orthorhombic Bi1 K1 O6 Ti2 (space group Pmm2) by SCAN -> theoretical band gap 3.21 eV; vs expt.: K0.5Bi0.5TiO3 (alloy, P4mm): optical gap = 3.01 eV (ceramic, direct, (αhν)^2 plot, UV-visible Tauc plot)
orthorhombic Cu3 Ni1 (space group Cmmm) by HSE -> density of states within about 0.2 eV of the Fermi level 0.302 states/eV per atom, mean Fermi velocity 7.837 10⁵ m/s
hexagonal C1 Ti1 (space group P6/mmm) by LDA -> density of states within about 0.2 eV of the Fermi level 0.433 states/eV per atom
orthorhombic Ca2 S1 Se2 Sr1 (space group Immm) by vdW-DF3-opt1 -> volume 25.8 Å³ per atom
1T-PdSe2 (space group P-3m1), at 20 GPa by r2SCAN-L -> volume 17.0 Å³ per atom; vs expt.: PdSe2 (Pbca) at ambient pressure: volume = 21.20 Å³/atom (diffraction)
rhombohedral I6 K2 La1 Tl1 (space group R3), in the unit cell of K₂YTlI₆ by GGA-PBEsol -> lowest optical phonon at the zone centre (negative if imaginary) 22.50 cm⁻¹, mean electronic relative permittivity 3.991, long-wavelength refractive index (mean over directions) 1.998, birefringence (extraordinary less ordinary index) 0.000
FeSi-type MnSi, biaxially strained by +0.75% in the (001) plane by LDA -> density of states within about 0.2 eV of the Fermi level 0.848 states/eV per atom, spin polarisation near the Fermi level -18.35 %, largest spin moment on one atom 1.216 μB; vs expt.: unstrained MnSi (cubic B20, P213): ordered moment = 0.4 μB (for Mn, 0 K)
CuPd2 (space group I4/mmm), on the lattice of PtPd2 by r²SCAN -> mean distance to the nearest neighbour 2.713 Å, mean distance from the Cu site to its 12 nearest neighbours 2.732 Å
tetragonal Al4 N1 P1 Sb2 (space group P-4m2) by PET-OMat-S (machine-learned potential) -> volume 21.4 Å³ per atom
tetragonal In1 N1 Ti1 Y2 (space group P4/mmm) by HSE -> density of states within about 0.2 eV of the Fermi level 0.270 states/eV per atom, spin polarisation near the Fermi level 23.22 %, largest spin moment on one atom 0.991 μB
trigonal Cs1 I6 In1 Sr1 (space group P312) by PBEsol+D3(BJ) -> theoretical smallest direct gap 1.880 eV
tetragonal Cu2 Mo1 Ru3 (space group P4/mmm), in the unit cell of MoPt₃Cu₂ by r²SCAN -> theoretical band gap 0.00 eV
monoclinic Ge1 S1 Sc4 Se2 (space group P2/m) by optPBE-vdW -> theoretical band gap 0.00 eV
cubic Ag1 Sb1 Sn1 (space group F-43m) by PBEsol+D3(BJ) (remark: doubtful) -> lowest optical phonon at the zone centre (negative if imaginary) 85.62 cm⁻¹
orthorhombic As1 S3 Sb1 (space group Pmn2₁) by r2SCAN+D3(BJ) -> lowest optical phonon at the zone centre (negative if imaginary) -61.21 cm⁻¹
Au3ZnAl2 (space group P4/mmm), on the lattice of Ni3ZnAl2 by GGA-PBEsol -> resistivity from phonons at 300 K (in the basal plane) 5.883 μΩ cm, resistivity from phonons at 300 K (along c) 7.175 μΩ cm, electron-phonon coupling constant λ 0.385, electrons' mean free path at 300 K 21.36 nm
rhombohedral Ag1 C1 Sc2 (space group R-3m) by MACE-MPA-0 (machine-learned potential) -> shear modulus (Hill average) 36.40 GPa, Young's modulus (Hill average) 94.23 GPa, elastic constant C11 151.1 GPa, elastic constant C12 49.08 GPa, elastic constant C13 48.07 GPa, elastic constant C33 104.9 GPa
tetragonal Cu1 Ga4 In1 S8 (space group P-42m) by GGA-PBEsol -> bulk modulus 48 GPa
trigonal Al2 In1 N3 (space group P-3m1) by HSE -> theoretical smallest direct gap 4.234 eV
cubic O6 P1 Sc1 Sr2 (space group Fm-3m) by HSE06+BSE -> binding energy of the lowest direct exciton 0.744 eV, refractive index at 589 nm with excitons 1.997
monoclinic Al4 As1 Bi2 Sb1 (space group P2/m) by r2SCAN+SOC (remark: doubtful) -> density of states within about 0.2 eV of the Fermi level 0.422 states/eV per atom
ramsdellite-type TiO₂, pressurized to 20 GPa by PET-OMAD-S (machine-learned potential) (remark: without LO-TO splitting) -> highest zone-center phonon 855 cm⁻¹; vs expt.: TiO2 (rutile, P42/mnm) at ambient pressure: highest zone-centre phonon = 826 cm⁻¹ (Raman-active B2g mode)
orthorhombic Ga3 In2 P3 Se1 Te2 (space group Pmm2) by HSE (remark: doubtful: it includes the strain energy of another functional's geometry) -> formation energy -0.43 eV per atom
orthorhombic Mo1 O8 V2 (space group Cmm2) by GGA-PBEsol -> lowest optical phonon at the zone centre (negative if imaginary) -121.3 cm⁻¹
hexagonal Al1 B1 Cr2 (space group P6₃/mmc), uniaxially strained by +1.6% along [11-20], zero transverse strain by r2SCAN+rVV10 -> density of states within about 0.2 eV of the Fermi level 0.789 states/eV per atom, energy relative to the unstrained cell 2.735 meV/atom, uniaxial stress, positive in tension 4.958 GPa
Hf2ZrSnSe8 (space group P3m1), +2.4% shear strain between [11-20] and [0001] by HLE16 -> theoretical band gap 0.80 eV
tetragonal Ag4 K1 Rb3 Se4 (space group I4mm), strained +3.6% in shear between [001] and [110] by HSE (remark: without LO-TO splitting) -> highest zone-center phonon 138 cm⁻¹
hexagonal Al1 C1 Ta1 Zr1 (space group P-6m2) by HSE -> theoretical band gap 0.00 eV
orthorhombic Ag1 Cs1 Rb1 Sb1 (space group Ama2), biaxially strained by +3% in the (001) plane by r²SCAN -> theoretical smallest direct gap 1.399 eV
tetragonal Be1 Mg1 P4 Si2 (space group I-4) by HSE -> theoretical smallest direct gap 1.976 eV, hole mass (harmonic mean over directions) 0.398 m_e
tetragonal ordered Zr₂Ge₀.₅Si₀.₅ (space group I422) by MACE-MPA-0 (machine-learned potential) -> volume 19.8 Å³ per atom
BiGaO3 (space group Pcca), +1.5% biaxial strain in the (010) plane, other dimensions held by HSE -> theoretical band gap 3.10 eV